Computed values

| compound | space group | method | mean atomic volume [A^3/atom] | measured |
|---|---|---|---|---|
| ScMgAl | Imma, orthorhombic | r2SCAN | 20 | - |
| P$_4$Se$_4$Br$_3$Cl | Cm, monoclinic | r2SCAN+D3(BJ) | 25 | - |
| Cd$_5$Hg$_3$S$_8$ | P3m1, trigonal | r2SCAN | 26 | - |
| ferroelectric sodium nitrite | - | LDA | 12 | volume = 13.83 Å³/atom (diffraction) |
| Ca$_2$Ag$_3$Au | R-3m, rhombohedral | PBEsol | 21 | - |
| MgScZnSn | F-43m, cubic | r2SCAN | 20 | - |
| NiAs-type niobium monosulfide | - | LDA | 15 | volume = 15.42 Å³/atom (diffraction) |
| Cd$_3$Zn$_2$SeTe$_4$ | R3m, rhombohedral | Stillinger-Weber (force field) | 30 | - |